We ran r²SCAN+rVV10 on DyP2Se6Tl [P21] (remark: 4f levels left out) and found that its calculated energy gap is 1.7 eV. In the lab, it shows a band gap of 2.03 eV (powder, diffuse reflectance).
We ran HSE on HoIO [P4/nmm] (remark: 4f levels left out) and found that its calculated energy gap is 4.4 eV.
We ran an optimally tuned hybrid with spin-orbit coupling on In2S2Se [I41md] and found that its calculated energy gap is 3.4 eV.
When HfWAs4 [Cm] is calculated with HSE, the calculated energy gap is 0.0 eV.